DFT results

PdCu27LuSr13O28 (P1, #1) / B3LYP / formation enthalpy: -1.63 eV per atom
zirconium tin oxide (Zr2SnO5) (P2_1/c, #14), (100)-oriented surface / r2SCAN meta-GGA / IP: 5.96 eV
zinc indium fluoride (ZnInF3) (Pm-3m, #221) / r2SCAN meta-GGA / formation enthalpy: -2.24 eV per atom
WBa2O2N2 (P2_1/c, #14) / r2SCAN meta-GGA / formation enthalpy: -2.00 eV per atom
scandium niobium carbide (ScNb2C3) (P-3m1, #164), (01-12)-oriented surface / the study of adsorption in HSE06+D4 (starting from r²SCAN's structures) / energy change on hydrogen adsorption using the HSE06 hybrid functional with Grimme's D4 dispersion: -0.86 eV
intermetallic CaNi35Zn44 (P-1, #2) / r2SCAN meta-GGA / formation enthalpy: -0.22 eV per atom
iron aluminum oxide (FeAl2O4) (I4_1/amd, #141) / r²SCAN+U / volume: 9.7 A^3/atom; vs expt.: FeAl2O4 (Fd-3m): volume 9.69 Å³/atom (diffraction)
silver sulfide (Ag2S) (Pn-3m, #224) / HSE06 hybrid DFT / volume: 26.9 A^3/atom; vs expt.: Ag2S (P21/c): volume 18.90 Å³/atom (diffraction)
yttrium cobalt germanide (Y2CoGe4) (Amm2, #38) / r2SCAN meta-GGA / formation energy of the most stable exchange antisite pair: 0.99 eV
Pb2MgCdTe2O12 (P-3) / r²SCAN+rVV10 / volume: 12.6 A^3/atom
nickel scandium oxide (Ni9Sc2O12) (C2/m, #12) / r²SCAN+U / mass density: 5.97 g/cm³
copper titanium ruthenium oxide (CuTiRuO6) (Pc, #7) / r2SCAN meta-GGA / compression modulus: 191 GPa
magnesium cobalt oxide (Mg7Co2O9) (Cmmm, #65) / HSE06 hybrid DFT / volume: 9.3 A^3/atom
LaPS4 (I4_1/acd, #142) / r2SCAN meta-GGA / volume: 25.2 A^3/atom
calcium cobalt phosphide (CaCo2P2) (I4/mmm, #139) / r2SCAN meta-GGA / computed bandgap: 0.00 eV
fergusonite NbLuO4 / HSE06 hybrid DFT / computed min. direct gap: 5.42 eV / computed E_g (with SOC): 5.30 eV / mass density: 7.73 g/cm³ / ΔE vs. competing phases: -90 meV per atom
As2O3 (P2_1, #4) / HSE06 hybrid DFT / computed bandgap: 4.31 eV; vs expt.: As2O3 (monoclinic, P21/c): band gap 4.0 eV
Ag3PS4 (Pmn2_1, #31) / HSE06 hybrid DFT / total magnetic moment per atom: 0.00 μB/atom
In3Se4S (R-3m) / r²SCAN+rVV10 / volume: 24.6 A^3/atom
GeSi7 (I-42m, #121) / the study of doping limits (r²SCAN, against HSE06's band edges) / p-type pinning energy relative to the VBM: -1.38 eV / n-type doping limit below the CBM: -1.27 eV
zirconium sulfide (ZrS2) (P2_1/m, #11), (001)-oriented surface / r²SCAN+rVV10 / vacuum work function: 4.77 eV; vs expt.: ZrS2 (P-3m1): work function 5.2 eV (single crystal, (001) face, photoemission)
Ti6O11 (C2/m) / r2SCAN meta-GGA / shear modulus: 42 GPa / Young's modulus E: 109 GPa
Ce11BiO24 (P2/m) / r2SCAN meta-GGA / volume: 13.4 A^3/atom
KNOF2 (Pnma, #62) / r²SCANh / computed min. direct gap: 4.81 eV / mass density: 2.28 g/cm³ / ΔE vs. competing phases: 0 meV per atom
intermetallic Rh6InAl4Sn (Immm, #71) / r2SCAN meta-GGA / shear modulus: 93 GPa / Young's modulus E: 240 GPa
SiTeS (P21/c) / r²SCAN+rVV10 / compression modulus: 19 GPa
lanthanum iridium selenide (LaIrSe3) (Pnma, #62) / r2SCAN meta-GGA / total magnetic moment per atom: 0.00 μB/atom
Tl2CS3 (Cmcm), (001) surface / r²SCAN+rVV10 (remark: perhaps lowered by a distortion) / surface energy σ: 0.21 J m⁻²
Li17Zr9N17 (P3m1) / r²SCANh / computed bandgap: 1.63 eV
half-Heusler SnAuSc(100) / RPBE / hydrogen adsorption energy calculated with the RPBE functional: -0.13 eV / sulfur adsorption energy calculated with the RPBE functional: -1.24 eV / DFT-RPBE ΔΔE_ads(H − S): 1.11 eV
radium tin oxide (Ra9Sn4O17) (I-4, #82), (110)-oriented surface / r2SCAN meta-GGA / surface energy σ: 0.54 J m⁻²
intermetallic Zr2Co2In (P4/mbm, #127) / r2SCAN meta-GGA / compression modulus: 122 GPa